compound; symmetry; system; method; result; observed
NaNb2Se3S; P3m1; -; r2SCAN+rVV10; enthalpy of formation -1.17 eV atom⁻¹; -
monoclinic potassium dithioferrate (KFeS2); P21/c; -; DFT-r2SCAN; "volumetric mass density 2.60 g/cm³; energy above the convex hull of competing phases 16 meV per atom; E_coh per atom 3.88 eV atom⁻¹"; KFeS2 (C2/c): density 2.563 g/cm³
tetragonal BaPb4WO8; P-4n2; -; DFT-r2SCAN; "volumetric mass density 7.58 g/cm³; energy above the convex hull of competing phases 47 meV per atom; E_coh per atom 5.04 eV atom⁻¹"; -
monoclinic AgAu3O4; C2/m; -; vdW-DF3-opt2; net magnetization 0.00 Bohr magnetons per atom; -
alpha-lithium iodate; -; -; DD-r2SCANH with spin-orbit coupling; calculated band gap 6.60 eV; band gap 4.0 eV (298 K)
scheelite-type sodium periodate; -; -; G0W0 from r2SCAN, before the exciton; calculated fundamental gap from G0W0 without electron–hole interaction 5.03 eV; -
rhombohedral ferric molybdate (Fe2Mo3O12); R32; -; r2SCAN+U; volumetric mass density 3.44 g/cm³; -
CaBi2Te2S2; R-3m; -; rev-vdW-DF2; net magnetization 0.00 Bohr magnetons per atom; -
TiOsSi; P63/mmc; -; DFT-PBE; net magnetization 0.00 Bohr magnetons per atom; -
clinopyroxene NaScGe2O6; -; -; DFT-r2SCAN; atomic volume 12.4 A^3/atom; volume 12.38 Å³/atom (293 K, diffraction)
rhombohedral LiVF3; R3c; -; DFT-PBE; calculated lowest direct bandgap 1.27 eV; -
monoclinic Hf2TeBr6; C2/m; spin polarisation off; r2SCAN+rVV10; atomic volume 31.9 A^3/atom; -
monoclinic Na2CdS2; C2/c; -; DFT-r2SCAN; atomic volume 24.3 A^3/atom; -
Rb2SnAs2; Ibam; -; DFT-HSE06; calculated lowest direct bandgap 1.77 eV; -
rhombohedral PtAg3; R-3m; -; r2SCAN+rVV10; calculated band gap 0.00 eV; -
cubic KBaP; F-43m; -; DFT-HSE06; calculated lowest direct bandgap 2.00 eV; -
anti-NiAs-type rhodium monoboride; -; -; DFT-r2SCAN; atomic volume 10.1 A^3/atom; -
rhombohedral Mn2TaMoO6; R3; -; r2SCAN+U; net magnetization 0.00 Bohr magnetons per atom; -
Nb2WB2; P4/mbm; -; DFT-PBE; "volumetric mass density 10.52 g/cm³; E_coh per atom 7.61 eV atom⁻¹; Fermi-level density of states 0.27 per eV per atom"; -
PbBiTh4N4; P4/mmm; -; DFT-PBEsol; enthalpy of formation -1.48 eV atom⁻¹; -
tetragonal PbIn4Te3; I4/mcm; -; DFT-PBE; net magnetization 0.00 Bohr magnetons per atom; -
orthorhombic ScGaF6; Imma; spin polarisation off; DFT-r2SCAN; enthalpy of formation -3.56 eV atom⁻¹; -
MnAlF5; Cmcm; -; r2SCAN+U; B_0 96 GPa; -
tetragonal LiTi2Si2; P4/mbm; -; DFT-r2SCAN; "shear modulus 86 GPa; E-modulus 205 GPa"; -